Computed values

CaH2O2-II / r2SCAN meta-GGA / modulus of rigidity (G): 35.7 GPa / elastic modulus (E): 88.5 GPa / ν: 0.24 / ρ_calc: 2.59 g cm⁻³ / B: 53.8 GPa / universal anisotropy factor AU: 0.90; vs lab value: CaH2O2 (P-3m1): shear modulus 21.2 GPa (single crystal, Brillouin scattering), Young's modulus 51.4 GPa (single crystal, Brillouin scattering), Poisson's ratio 0.23 (single crystal, Brillouin scattering); CaH2O2 (P-3m1): bulk modulus 33 GPa; CaH2O2 (portlandite, P-3m1): density 2.3 g/cm³
Cl3Li in P21/m, no. 11 / r²SCAN+rVV10 shifted to the HSE06 gap / refractive index n (λ → ∞): 1.76 / ε∞: 3.11 / index of refraction n for 589 nm light: 1.81 / long-wavelength birefringence: 0.424 / optical anisotropy Δn (589 nm): 0.481 / Abbe's number: 22
Ba3SnO in Imma / r²SCAN+rVV10 / partial DOS of Ba 5d states at EF per eV and Ba atom: 0.028 / partial DOS of Sn 5s states at EF per eV and Sn atom: 0.00 / partial DOS of Sn 5p states at EF per eV and Sn atom: 0.017 / partial DOS of O 2p states at EF per eV and O atom: 0.00
Ca5Ga6 in Cmmm / r2SCAN meta-GGA (remark: metallic, and in good metals electrons carry most of the heat) / Pugh ratio (K/G): 1.94 / longitudinal wave velocity: 4.02 km/s / shear-wave speed cs: 2.22 km/s / mean sound velocity vm: 2.48 km/s / θ_Debye: 251 K / amorphous limit of the lattice thermal conductivity: 0.55 W/(m K)
FeMnO4 in P2/c, no. 13 / r²SCAN+U / ωp: 1.31 eV / r.m.s. Fermi speed: 1.70 ×10⁵ m/s / product of resistivity and mean free path: 53.2 ×10⁻¹⁶ Ω m² / lowest free-carrier plasma energy: 0.92 eV / plasma frequency along the direction where it is highest: 1.73 eV / electrical resistivity times electron mean free path (ρ·λ) for transport along the best axis: 33.0 ×10⁻¹⁶ Ω m²
ScTiZn2 in P4/mmm, no. 123 / r2SCAN meta-GGA / Bader partial charge averaged over Sc sites: 1.42 e / Bader partial charge averaged over Ti sites: 1.05 e / Bader partial charge averaged over Zn sites: -1.23 e
Ce3PbSn6 in Cmmm, no. 65 / r2SCAN meta-GGA / number of electrons in occupied 5d states per Ce atom: 2.3 / centre of gravity of the occupied Ce 5d states with respect to the Fermi energy: -2.44 eV / number of electrons in occupied 4f states per Ce atom: 1.2 / centre of gravity of the occupied Ce 4f states with respect to the Fermi energy: -0.44 eV / number of electrons in occupied 6s states per Pb atom: 1.6 / centre of gravity of the occupied Pb 6s states with respect to the Fermi energy: -8.53 eV
IrPdB in P21/m / r2SCAN meta-GGA / ε2 at 3 eV excluding the intraband (Drude) term: 12 / ε2 at 5 eV excluding the intraband (Drude) term: 8.8